monoclinic As1 Ga1 In2 P2 in #8 by PBE => volume per atom 25.5 A^3/atom
monoclinic O3 Sn1 Zn1 (001) in #12, thickness t = 17.6 Å by PBE => calculated minimum vertical band gap 1.068 eV; vs measured: bulk O3 Sn1 Zn1 (R-3): band gap = 3.7 eV (powder, optical absorption)
trigonal Mn2 Na14 O9 in #147, neutral missing Na atom (site 1 of 3), 25-atom supercell by HSE06 (remark: doubtful) => calculated largest spacing between adjacent energy levels near the Fermi level 1.872 eV
willemite-II Si<sub>3</sub>N<sub>4</sub>, substitutional In on the Si site, 1 out of 12 by B3LYP => calculated energy gap between occupied and unoccupied states 0.000 eV
tetragonal Hf1 O6 Sr2 Zr1 in #87 by SevenNet-l3i5+D3(BJ) (machine-learned potential) => highest Γ-point phonon frequency of the simulation cell 810.6 cm^-1
rhombohedral Hf1 O6 Pb2 Zr1 in #160, neutral missing Pb atom (site 1 of 2), 30-atom supercell by revPBE (remark: doubtful: the moment doesn't fit the electron count, so bands are partly filled on this k-mesh) => net spin magnetic moment per cell 1.777 μ_B, largest single-site spin moment (m<sub>max</sub>) 0.247 μ_B
CuPt-ordered InAlP2 in R3m, (11-20) surface, 6.0 Å film by HSE06@PBE => calculated minimum vertical band gap 1.252 eV; vs measured: In0.5Al0.5P (zincblende random alloy, F-43m): smallest direct gap = 2.6 eV (film, low-temperature optical absorption)
monoclinic Ag3 In2 Ni1 in #6 by r²SCAN => volume per atom 17.5 A^3/atom
tetragonal BaFe<sub>2</sub>As<sub>2</sub> (100) in #139, thickness t = 7.8 Å by PBEsol => specific surface energy 1.17 J m-2
rhombohedral ordered Ga<sub>0.5</sub>Al<sub>0.5</sub>N in #160, substitutional Mg on the Al site, 1 out of 7 by PBE (remark: doubtful: the moment doesn't fit the electron count, so bands are partly filled on this k-mesh) => net spin magnetic moment per cell 0.766 μ_B, largest single-site spin moment (m<sub>max</sub>) 0.048 μ_B
monoclinic Hf1 Se4 W1 in #8, isolated sheet, 2L by LDA => density of states within about 0.2 eV of the Fermi energy 0.519 states/eV per atom
hexagonal Mn1 Te1 in #194 by PBEsol => density of states within about 0.4 eV of the Fermi energy 0.410 states/eV per atom, DOS spin polarization near E<sub>F</sub> 2.45 %, largest single-site spin moment (m<sub>max</sub>) 3.831 μ_B; vs measured: ordered moment = 5 μB (NiAs type, for Mn)
orthorhombic Br1 Cl1 N2 Ti2 in #25, isolated sheet, 1L by PBE+D3(BJ) (remark: doubtful) => ionisation energy 6.13 eV
Ge1 S1 Se1 Sn1, isolated sheet by PBEsol => mixing enthalpy ΔH<sub>mix</sub> with respect to Sn<sub>2</sub>SSe and Ge<sub>2</sub>SSe in the same 2D structure 1.218 meV atom⁻¹
rhombohedral Ge1 Sb2 Se2 Te2 in #160, isolated sheet, 2L by LDA => energy of cleavage 0.37 J m-2
trigonal Se8 Sn3 Zr1 in #164, isolated sheet, 2L by LAK => ionisation energy 6.37 eV